| crystal | space group | case | method | volume [Å^3/atom] | measured |
|---|---|---|---|---|---|
| Cu₂₄CoSn₄W₃S₃₂ | I4̄2m | - | r2SCAN | 18.6 | - |
| CuV₅O₁₂ | C2/m | - | r2SCAN | 10.2 | - |
| Ge₃P₄ | P4̄3m | - | r2SCAN | 20.5 | - |
| Y₅Ga₃ | C2/c | nonmagnetic calculation | r2SCAN | 26.2 | Y5Ga3 (P4/ncc): volume = 25.85 Å³/atom (diffraction) |
| Y₂ZrO₅ | P2₁/c | - | r2SCAN | 13.4 | - |
| Li₂PtO₂ | Immm | - | r2SCAN | 10.4 | - |
| CaNi₃Ga₂ | P6/mmm | - | r2SCAN+rVV10 | 14.6 | - |
| TiAu₄ | I4/m | - | r2SCAN | 17.0 | - |